Computed values

According to WC, PdNiPb in P4/nmm, tetragonal (with the lattice vectors of PdNiGe) has a density of states within about 0.2 eV of the Fermi level of 0.224 states/eV per atom.

At the PBEsol level, a freestanding sheet of VSe<sub>2</sub> shows an electron affinity of 5.47 eV.

At the PBEsol level, rock-salt LiBr (at 1 GPa) (remark: doubtful) shows a hole mass (harmonic mean over directions) of 0.836 m_e.

At the rVV10 level, GeCl<sub>2</sub> in P-3m1, trigonal shows a volume of 25.9 Å³/atom.

Experimentally, ZrCuSiAs (P4/nmm) has a = 3.674, c = 9.571 Å. According to PBEsol, ZrCuSiAs in P4/nmm has a lattice constant a of 3.639 Å, a lattice constant c of 9.517 Å, a density of 6.792 g/cm³ and a mean distance to the nearest neighbour of 2.574 Å.

At the PBE level, WMoO<sub>6</sub> in Pmma, orthorhombic ([100], [001] shear strain component = +2.4%) shows a mean distance to the nearest neighbour of 1.822 Å, a shortest distance from W to its first shell of neighbours of 1.760 Å and a longest distance from W to its first shell of neighbours of 1.913 Å.

According to PBE0, LaTaO<sub>4</sub> in P2/c, monoclinic (-1% uniaxial deformation along [001]) has a computed smallest direct gap of 6.577 eV.

At the LAK level, Ni<sub>3</sub>SO<sub>6</sub> in R3, rhombohedral shows a magnetic moment of 0.20 μB/atom.

As measured, unstrained NaCrSe2 (α-NaFeO2 type, R-3m) has a = 3.729 Å (hexagonal axes). According to r2SCAN, NaCrSe<sub>2</sub> in R-3m, rhombohedral ((0001) biaxial strain, ε = +1%) has a lattice constant a of 3.796 Å, a lattice constant c of 20.11 Å, a density of 4.624 g/cm³, a mean distance to the nearest neighbour of 2.674 Å, a shortest distance from Se to its first shell of neighbours of 2.577 Å and a longest distance from Se to its first shell of neighbours of 2.577 Å.

According to PET-OMat-S (machine-learned potential), fcc Ba has an elastic constant C11 of 7.73 GPa, an elastic constant C12 of 7.57 GPa and an elastic constant C44 of 7.69 GPa.

According to PBE, Ga<sub>2</sub>AlP<sub>3</sub> in I-4m2, tetragonal (at 8 GPa) has a change in volume of -8.107 %.

At the PET-OMat-S (machine-learned potential) level, CeMgBiSb in P4/nmm, tetragonal (remark: without LO-TO splitting) shows a highest zone-center phonon of 227 cm-1.

Experimentally, TiB2 (P6/mmm) has a shear modulus of 249 GPa (ceramic), a Young's modulus of 551 GPa (hexagonal, ceramic, hot pressed), a C11 of 654.4 GPa (single crystal, 300 K), a C12 of 48 GPa (single crystal, dynamic resonance) and a C13 of 101 GPa (hexagonal). According to PBE, AlB2-type TiB2 in P6/mmm has a density of states within about 0.2 eV of the Fermi level of 0.130 states/eV per atom, a shear modulus (Hill average) of 258.0 GPa, a Young's modulus (Hill average) of 577.7 GPa, an elastic constant C11 of 652.0 GPa, an elastic constant C12 of 68.43 GPa and an elastic constant C13 of 101.4 GPa.

According to PBE+D3(BJ), V<sub>2</sub>SSe<sub>3</sub> in P-3m1, trigonal has a lowest optical phonon at the zone centre (negative if imaginary) of 17.40 cm⁻¹.

Measurements on Zn3As2 (Pn-3m) find a volume of 19.61 Å³/atom (diffraction). At the PBEsol level, Zn<sub>3</sub>As<sub>2</sub> in Pn-3m, cubic shows a volume of 19.9 Å³/atom.

According to PBEsol, a freestanding sheet of As (+3% in-plane uniaxial strain perpendicular to the shortest lattice vector) has an electron effective mass of 0.38 m_e.

At the PBEsol level, MnCoPd<sub>3</sub>Ni<sub>3</sub> in P-4m2, tetragonal ((100) biaxial strain, ε = +3%) shows a density of states within about 0.2 eV of the Fermi level of 1.153 states/eV per atom, a spin polarisation near the Fermi level of -63.63 %, a largest spin moment on one atom of 3.532 μB, an energy relative to the unstrained cell of 11.73 meV/atom and a mean in-plane stress, positive in tension of 4.710 GPa.

At the PBE+D3(BJ) level, Al<sub>4</sub>AsP<sub>3</sub> in P-43m, cubic (remark: doubtful: it includes the strain energy of another functional's geometry) shows a formation energy of -0.53 eV/atom.

In the lab, unstrained GaN (P63mc) shows a volume of 11.52 Å³/atom (diffraction). According to PBE+D3, hexagonal GaN ((11-20) biaxial strain, ε = +1.5%) has a volume of 11.9 Å³/atom.

When SiC (cubic, F-43m) is measured, the smallest direct gap is 6.0 eV (300 K). At the PBEsol level, moissanite-6H (SiC) shows a computed smallest direct gap of 3.015 eV.

At the LDA level, MgHg<sub>2</sub>SeTe<sub>2</sub> in P3m1, trigonal ([0001], [11-20] shear strain component = +0.75%) shows a shear stress of 0.090 GPa.

According to PBEsol, In3AlP3As in P3m1 (+0.75% uniaxial strain along [0001]) has a volume of 24.8 Å³/atom.

At the PBE+U level, NaNi<sub>2</sub>SbO<sub>4</sub> in P4/nmm, tetragonal shows a formation energy of -1.40 eV/atom.

At the HSE06@PBE level, NaGaF<sub>4</sub> in Cmcm, orthorhombic shows a computed band gap of 7.97 eV.

At the SevenNet-l3i5 (machine-learned potential) level, Mg4SSeTe2 in P4/mmm shows a volume of 23.2 Å³/atom.

At the PBE level, SrTiPt<sub>2</sub>Ga<sub>2</sub> in Imm2, orthorhombic (at 0.5 GPa) shows a volume of 19.9 Å³/atom.

According to HSE06+D3(BJ), BiSbSeTe<sub>2</sub> in P2<sub>1</sub>/m, monoclinic has a computed smallest direct gap of 0.595 eV.

According to SevenNet-0 (machine-learned potential), NbHfPb2O6 in P4/mmm has a volume of 14.2 Å³/atom.

According to PBEsol, Zr3TiSe8 in Amm2 (remark: doubtful: it relaxed to a cell whose proportions differ from the given one's by over 8%) has a volume of 25.8 Å³/atom.

According to MACE-MPA-0 (machine-learned potential), Mn<sub>2</sub>Al<sub>2</sub>PbSn in P4mm, tetragonal has a lowest optical phonon at the zone centre (negative if imaginary) of 75.61 cm⁻¹.

Experimentally, K3Sb (hexagonal, P63/mmc) has a band gap of 1.1 eV (n-type photocathode). At the GW (G₀W₀@PBEsol) level, hexagonal K<sub>3</sub>Sb (at 3 GPa) shows a computed smallest direct gap of 1.118 eV.

According to PBEsol, HfPbSi4N8 in Pm has a computed smallest direct gap of 1.050 eV.